| formula | space group | system | method | remark | calculated band gap [eV] | measured |
|---|---|---|---|---|---|---|
| Cs2NiO2 | I4/mmm | - | r2SCAN | - | 2.17 | - |
| La11Au12SiBi16 | P1 | - | HSEsol | - | 0.00 | - |
| AgSbSe | Pnma | - | HSE06 | - | 0.61 | - |
| HgCd3Se4 | P-43m | - | HSE06+D3 | - | 1.12 | - |
| Mg2ZnO3 | P-3m1 | - | r2SCANh | - | 4.89 | - |
| Ba2AgInO4 | P4/mmm | - | HSE06 | - | 2.48 | - |
| Cs12CrIr3F28 | Immm | - | HSE06 | - | 1.36 | - |
| KAsBr4 | C2/c | - | r2SCAN+rVV10 | - | 3.01 | - |
| YAg2Ga2Al7S16 | C2 | - | HSE06 | - | 2.93 | - |
| La7HoAg8O16 | P-1 | - | r2SCANh | 4f levels left out | 3.96 | - |
| BaCoO2 | P3121 | - | HSE06 | - | 2.80 | - |
| Zr8N7 | C2/m | - | r2SCAN | - | 0.00 | - |
| WTe4Cl6 | C2/c | - | HSE06 | - | 0.82 | - |
| AlZr4N3 | P63/mmc | no spin | r2SCAN | - | 0.00 | - |
| orthorhombic perovskite YGaO3 | - | - | HSE06 | - | 5.83 | - |
| In3GaO6 | Ia-3 | - | DD-RSH-CAM with spin-orbit coupling | - | 3.81 | - |
| MoRu3 | P-6m2 | - | LDA | - | 0.00 | - |
| Zn16Se15S | Cm | - | r2SCANh | - | 2.56 | - |
| Tm2(CN2)3 | R-3c | - | HSE06 | 4f levels left out | 5.38 | - |
| Zr3SnO8 | Cmmm | - | HSE06 | - | 4.38 | - |
| MgSc2O4 | Fd-3m | - | DD-RSH-CAM | - | 7.62 | - |
| Cs2NaSbCl6 double perovskite | Fm-3m | - | r2SCAN+rVV10 | - | 3.36 | - |
| LuN | Fm-3m | - | r2SCAN | - | 0.25 | band gap = 1.6 eV (rock-salt) |
| β-InSe | P63/mmc | - | HSE06 | - | 1.27 | band gap = 1.34 eV (as the energy of the lowest free exciton, at 17 K, by optical absorption, on a single crystal) |
| SrAu2SnS4 | I222 | - | G0W0 with spin-orbit coupling | - | 2.17 | - |
| HgGeS | P21/m | - | r2SCAN+rVV10 | - | 0.07 | - |
| Y2CI2 | R-3m | - | HSE06+D3 | - | 1.04 | - |
| CuGa5S8 | F-43m | - | HSE06 | - | 1.31 | CuGa5S8 (amorphous): band gap = 2.0 eV (film, spray pyrolysis) |
| MgHf2O5 | Cmcm | - | HSE06 | - | 6.45 | - |
| Ba4GeSiS8 | Pmc21 | - | HSE06 | - | 3.57 | - |
| α-GaGeTe | - | - | HSE06 | - | 1.09 | - |
| CaAl2O(BO3)2 | R-3c | - | r2SCAN | - | 5.46 | - |